Tm4NiCd (F-43m): theory against experiment

Lattice constant a: calculated: PBE 13.31 Å | lab: 13.31 Å (Guinier powder X-ray diffraction)